As measured, NaYS2 (R-3m) has a = 3.96 Å (X-ray diffraction). With PBE, we obtain for sodium yttrium sulfide (space group R-3m) a lattice constant a of 3.982 Å, a lattice constant c of 20.03 Å, a density of 3.188 g/cm³, a mean distance to the nearest neighbour of 2.798 Å and a shortest distance between two atoms of 2.752 Å.
Calculations on GaAlNP (space group Pmm2) (biaxial ε∥ = -0.5% on (001) ≡ {001}_tet) with PBE yield a lattice constant a of 3.492 Å, a lattice constant b of 3.555 Å and a lattice constant c of 4.974 Å.
With PBEsol, we obtain for In2AlPSb2 (space group P3m1) a lattice constant a of 4.355 Å, a lattice constant c of 10.80 Å, a density of 4.974 g/cm³, a mean distance to the nearest neighbour of 2.642 Å and a shortest distance between two atoms of 2.557 Å.
Calculations on Zn substituting for Ga (site 4 of 5) in In2Ga5P7 (space group R3m) (20% Zn) with PBE yield a lattice constant a of 3.956 Å, a lattice constant c of 69.04 Å, a mean distance from the doped site to its 4 nearest neighbours of 2.399 Å and a change in volume per atom of -0.589 %.
Calculations on intermetallic Fe3CoPtNi (space group Amm2) with PBE yield a lattice constant a of 3.626 Å, a lattice constant b of 3.715 Å, a lattice constant c of 10.93 Å, a density of 10.83 g/cm³, a mean distance to the nearest neighbour of 2.528 Å and a shortest distance between two atoms of 2.485 Å.
Calculations on S(As) (site 6 of 6) in indium gallium arsenide (InGaAs2) (space group Cm) (x_S = 8.33%) with r2SCAN yield a lattice constant a of 21.60 Å, a lattice constant b of 4.164 Å, a lattice constant c of 7.275 Å, a mean distance from the doped site to its 4 nearest neighbours of 2.585 Å and a change in volume per atom of 0.656 %.
Calculations on Hf(Zr) in rock-salt zirconium mononitride (space group Fm-3m) (on 1 of 16 sublattice sites) with PBEsol yield a lattice constant a of 4.549 Å, a mean distance from the doped site to its 6 nearest neighbours of 2.240 Å and a change in volume per atom of -0.201 %.
With PBE+D3(BJ), we obtain for titanium lead sulfide (TiPb2S6) (space group P-3m1) a lattice constant a of 3.683 Å and a lattice constant c of 16.92 Å.